DFT results

At the AM05 level, a (010)-oriented surface of Pd2AsTe (P2_1/c, No. 14) (6.4 Å film) shows an electron work function of 4.76 eV.
According to HISS, As substituting for Te (next to 3 Hf) in a sheet of Hf3SnSe6Te2 (1 in 6) (remark: doubtful) has an electron work function of 6.20 eV.
According to r²SCAN, a thin film exposing the (100) face of BaRuZnP (barium ruthenium zinc phosphide) (about 8 Å thick (on the ordered crystal's own axes), with Fe for the outermost Ru) (remark: doubtful) has an electron work function of 2.38 eV.
According to TM, a (001)-oriented surface of linzhiite (FeSi2) (20.4 Å film) has an electron work function of 5.54 eV. In experiments on FeSi2 (Cmce), the work function is 4.7 eV (film, ultraviolet photoelectron spectroscopy).
At the SOGGA level, a (110)-oriented surface of In5Sn6 intermetallic (C2/m, No. 12) (10.8 Å film) (remark: doubtful: the cells may differ in a second way, such as a distortion that only some of them made, so their differences needn't come from the stated change) shows an electron work function of 4.01 eV.
At the PBEsol level, the (100) surface of CeCoGe3 (I4mm) (8.5 Å film) shows an electron work function of 4.02 eV.
At the r²SCAN level, a (10-11)-oriented surface of Sc4Ir2Rh intermetallic (R-3m, No. 166) (7.6 Å film) shows an electron work function of 2.97 eV.
According to vdW-DF2, a (11-20)-oriented surface of Ta4CN3 (P-6m2, No. 187) (4.4 Å film) has an electron work function of 4.61 eV.
According to PBEsol, a thin film exposing the (001) face of MgCu4P2 (magnesium copper phosphide) (about 9 Å thick (on the ordered crystal's own axes), with Cd for the outermost Mg) has an electron work function of 4.76 eV.
According to HSE06, a (11-20)-oriented surface of Ca3Mg4Y2 intermetallic (P-3m1, No. 164) (11.0 Å film) has an electron work function of 3.28 eV.
According to HSE06, a (110)-oriented surface of VNiGa intermetallic (I4mm, No. 107) (11.3 Å film) has an electron work function of 4.37 eV.
At the rMS-RPBEl level, a (11-20)-oriented surface of NaCrSe2 (sodium chromium selenide) (R3m, No. 160) (3.7 Å film) shows an electron work function of 4.04 eV.